First-principles data

formula, space group, system, method, remark, result, experimental value
RbNaCdTe₂, I4̄m2, -, HSE06 hybrid DFT, -, calculated band gap Eg 1.85 eV, -
LaAgSb, P6̄m2, -, HSE06 hybrid DFT, without LO-TO splitting, highest optical phonon frequency at Γ 185 cm-1, -
Ga₂AlPN₂, Imm2, -, r2SCAN meta-GGA, -, calculated Eg^dir 0.534 eV, -
In₄AlGaN₆, Pm, -1% uniaxial strain along [100], DD-r²SCANH, -, calculated Eg^dir 1.493 eV, -
NbNiSi, P6₃mc, -, HSE06 hybrid DFT, -, density of electronic states g(E) within roughly 0.2 eV on either side of the Fermi level 0.283 states/eV per atom; Voigt–Reuss–Hill shear modulus 100.5 GPa; polycrystalline Young's modulus (Hill) 257.1 GPa; elastic stiffness constant C11 335.9 GPa; elastic stiffness constant C12 125.7 GPa; elastic stiffness constant C13 131.3 GPa, -
SrCaPt₂Cd, Imm2, -, HSE06 hybrid DFT, -, density of electronic states g(E) within roughly 0.2 eV on either side of the Fermi level 0.344 states/eV per atom; Voigt–Reuss–Hill shear modulus 29.17 GPa; polycrystalline Young's modulus (Hill) 76.86 GPa; Poisson's ratio from the Hill-averaged bulk and shear moduli 0.317; longitudinal sound velocity vl (polycrystalline) 3.525 km s⁻¹; S-wave velocity of the polycrystalline material 1.824 km s⁻¹, -
Zr2CSn, R-3m, -, DFT (PBEsol), -, Debye temperature from elastic constants 371.8 K, -
CsBrF2, R-3m, +1.5% biaxial strain in the (0001) plane, DFT (PBEsol), -, static dielectric constant 8.5, -
Cd₃SnSeTe₃, R3m, on the lattice of Cd3ZnSeTe3, HSE06 hybrid DFT, -, wavenumber of the lowest-lying optical phonon at the Brillouin zone centre (negative if imaginary) -30.72 cm-1, -
Ti₃Au, I4/mmm, -, r2SCAN meta-GGA, -, calculated band gap Eg 0.00 eV, "Ti3Au (A15, Pm-3n): band gap 0 eV (a metal, no gap)"
GeSi₄C₄Sn, P3m1, -, r2SCAN meta-GGA, -, density of electronic states g(E) within roughly 0.2 eV on either side of the Fermi level 0.108 states/eV per atom, -
MgCN2, R-3m, -3% uniaxial strain along [11-20], DD-r²SCANH, -, calculated Eg^dir 7.319 eV, -
ScRuRh₂B, P4/mmm, -, MACE-MPA-0 (machine-learned potential), -, formation energy -0.62 eV atom⁻¹, -
IrRu₇, Fm3̄m, -, r2SCAN meta-GGA, -, density of electronic states g(E) within roughly 0.2 eV on either side of the Fermi level 0.950 states/eV per atom, -
Cs₃KRb₂Au₃I₃, Cm, -, DFT (PBEsol), without LO-TO splitting, highest optical phonon frequency at Γ 96 cm-1, -
MgScAu₂, P4/mmm, -, r2SCAN meta-GGA, -, average volume per atom 18.5 Å³/atom, -
CaPbCdO₂ICl, Cm, -, r²SCAN+rVV10, -, conduction-band effective mass 0.80 m_0, -
rock salt ScS, Fm3̄m, -2.25% uniaxial strain along [001], rev-vdW-DF2, -, average volume per atom 17.1 Å³/atom, unstrained ScS (Fm-3m): volume 17.23 Å³/atom (diffraction)
HgSnBi₂, I4̄2d, -, r2SCAN meta-GGA, without LO-TO splitting, highest optical phonon frequency at Γ 145 cm-1, -
HfNb₂Mo₃, Cmmm, -, DFT (PBEsol), -, average volume per atom 16.7 Å³/atom, -
TiNb₂Ru₃, P4/mmm, -, optB88-vdW, -, density of electronic states g(E) within roughly 0.2 eV on either side of the Fermi level 1.009 states/eV per atom, -
Rb2Ra2S3, C2/m, -, DFT (PBEsol), -, static dielectric constant 7.9, -
RhPt2Zn, Cmmm, "-4.5% biaxial strain in the (001) plane, other dimensions held", r2SCAN meta-GGA, -, calculated band gap Eg 0.00 eV, -
PdPtAuCu2, Cm, at 5 GPa, EAM (force field), -, wavenumber of the lowest-lying optical phonon at the Brillouin zone centre (negative if imaginary) 97.14 cm-1, -
BaPt₃Cu₂, P6/mmm, -, HSE06 hybrid DFT, without LO-TO splitting, highest optical phonon frequency at Γ 238 cm-1, -
Sc₄Fe₃Ru, Im3̄m, -, PBEsol+SOC, -, "density of electronic states g(E) within roughly 0.4 eV on either side of the Fermi level 1.302 states/eV per atom; maximum local spin moment 1.102 μB; maximum absolute m_orb over all atomic sites 0.068 μB; E_mix (ref. ScFe and ScRu, both Pm3̄m) 2.331 meV per atom", -
NaBa₂AgBr₆, R3, -, PET-OMat-S (machine-learned potential), -, formation energy -1.81 eV atom⁻¹, -
FeB-type MnB, Pnma, +1% biaxial strain in the (100) plane, DFT (PBEsol), -, density of electronic states g(E) within roughly 0.2 eV on either side of the Fermi level 0.572 states/eV per atom; DOS spin polarization near EF 30.89 %; maximum local spin moment 1.789 μB; energy relative to the unstrained structure 2.699 meV per atom; average in-plane stress (tensile positive) 5.485 GPa, -
Mg₅ZnS₂Te₄, P3m1, +2.4% biaxial strain in the (0001) plane, DFT (PBEsol), -, average volume per atom 29.5 Å³/atom, -
PbSi₃, P6̄m2, -, r2SCAN meta-GGA, -, wavenumber of the lowest-lying optical phonon at the Brillouin zone centre (negative if imaginary) 36.22 cm-1, -
Sc₆P₃TeSe₂, C2/m, -, HSE06 hybrid DFT, -, density of electronic states g(E) within roughly 0.4 eV on either side of the Fermi level 0.323 states/eV per atom, -
HfPbO₄, P4̄2₁m, -, DFT (PBEsol), without LO-TO splitting, highest optical phonon frequency at Γ 733 cm-1, -